Calculated properties

Ac3Po4 (space group I-43d) by PBEsol, at 300 K with vibrations → vibrationally corrected PBEsol equilibrium volume at 300 K 36.99 A^3/atom
BaO4Se (space group I4_1/a) by PBEsol, at 300 K with vibrations → vibrationally corrected PBEsol equilibrium volume at 300 K 15.85 A^3/atom; vs lab value: BaO4Se (Pnma): volume 15.65 Å³/atom (diffraction)
As2Pd (space group Pnnm) by PBEsol, at 300 K with vibrations → vibrationally corrected PBEsol equilibrium volume at 300 K 18.63 A^3/atom; vs lab value: As2Pd (Pa-3): volume 17.87 Å³/atom (diffraction)
Zr5GeSb3 (space group P63/mcm) by PBEsol, at 300 K with vibrations → vibrationally corrected PBEsol equilibrium volume at 300 K 20.74 A^3/atom
As2Au3Ca3Sn (space group P-62m) by PBEsol, at 300 K with vibrations → vibrationally corrected PBEsol equilibrium volume at 300 K 21.68 A^3/atom
Al4P8YZn4 (space group P-3m1) by PBEsol, at 300 K with vibrations → vibrationally corrected PBEsol equilibrium volume at 300 K 19.73 A^3/atom
Ni3H4 (space group Pm-3m) by PBEsol, at 300 K with vibrations → vibrationally corrected PBEsol equilibrium volume at 300 K 6.55 A^3/atom
BTa (space group I4_1/amd) by PBEsol, at 300 K with vibrations → vibrationally corrected PBEsol equilibrium volume at 300 K 11.19 A^3/atom; vs lab value: BTa (Cmcm): volume 11.21 Å³/atom (diffraction)
LuCuGe (space group P63mc) by PBEsol, at 300 K with vibrations → vibrationally corrected PBEsol equilibrium volume at 300 K 17.43 A^3/atom
OsSi3Sr (space group I4mm) by PBEsol, at 300 K with vibrations → vibrationally corrected PBEsol equilibrium volume at 300 K 18.26 A^3/atom
O3RaZr (space group Pm-3m) by PBEsol, at 300 K with vibrations → vibrationally corrected PBEsol equilibrium volume at 300 K 15.15 A^3/atom
AgIn4Zn (space group I422) by PBEsol, at 300 K with vibrations → vibrationally corrected PBEsol equilibrium volume at 300 K 22.14 A^3/atom
PtSiTh (space group I4_1md) by PBEsol, at 300 K with vibrations → vibrationally corrected PBEsol equilibrium volume at 300 K 20.97 A^3/atom
YTh2S (space group R3m) by PBEsol, at 300 K with vibrations → vibrationally corrected PBEsol equilibrium volume at 300 K 27.09 A^3/atom
TmTl (space group Pm-3m) by PBEsol, at 300 K with vibrations → vibrationally corrected PBEsol equilibrium volume at 300 K 25.57 A^3/atom; vs lab value: volume 25.55 Å³/atom (diffraction)
N2ZnZr (space group P6_3/mmc) by PBEsol, at 300 K with vibrations → vibrationally corrected PBEsol equilibrium volume at 300 K 13.99 A^3/atom